RbBa4Sb3O (I4/mcm): theory against experiment

### Lattice constant a
| source | value | notes |
|---|---|---|
| expt. | 8.937 Å | X-ray diffraction |
| DFT (PBE) | 9.051 Å | calculated |

### Lattice constant c
| source | value | notes |
|---|---|---|
| expt. | 16.427 Å | X-ray diffraction |
| DFT (PBE) | 16.66 Å | calculated |